With optB86b-vdW, we obtain for hexagonal zinc silicon nitride (ZnSiN2) [P-6m2, hexagonal] a volume of 12 Å3/atom. With PBEsol, we obtain for Ag4PdNiSn2 [Pm] (+3% biaxial strain in the (001) plane) a volume of 17 Å3/atom. With PET-OMAD-S (machine-learned potential), we obtain for rhombohedral Hf4ZrN5 [R-3m, rhombohedral] a volume of 11 Å3/atom. Measurements on ScBO3 (R-3c) find a volume of 9.93 Å³/atom (diffraction). Calculations on calcite-type scandium borate with r²SCAN yield a volume of 10 Å3/atom.